DFT results

## FeCoNi [P3m1]
PET-OMat-S (machine-learned potential) results
remark: without LO-TO splitting
highest Γ-point phonon frequency: 269 cm-1

## InBi [Pmmn, #59], -2% biaxial strain in the (001) plane
DFT-PBEsol results
mean atomic volume: 28.5 Å3/atom
measured: unstrained InBi (P4/nmm): volume = 29.88 Å³/atom (diffraction)

## 3C-SiC [F4̄3m, #216]
PBE+D3(BJ) results
enthalpy of formation: -0.28 eV/atom
measured: formation enthalpy = -62.7 kJ/mol (3C, 298 K)

## Li₄Cl₃Br [C2/m, #12], +3% biaxial strain in the (001) plane
GW (G0W0 from PBEsol) results
theoretical energy gap: 7.85 eV

## TiNbN₂ [Pmm2, #25]
DFT-PBEsol results
mean atomic volume: 10.1 Å3/atom

## PtGe2 [Pnnm], -2% biaxial strain in the (001) plane
DFT-r2SCAN results
mean atomic volume: 17.7 Å3/atom
measured: unstrained PtGe2 (Pnnm): volume = 17.39 Å³/atom (diffraction)

## TiMn₂ Laves phase
DFT-PBE results
mean atomic volume: 12.7 Å3/atom
measured: volume = 13.27 Å³/atom (diffraction)

## NbWCN [P3m1, #156], +2.4% biaxial strain in the (0001) plane, other dimensions held
DFT-PBE results
DOS near E_F (about ±0.4 eV): 0.427 states/eV per atom
average in-plane stress (tensile positive): 16.06 GPa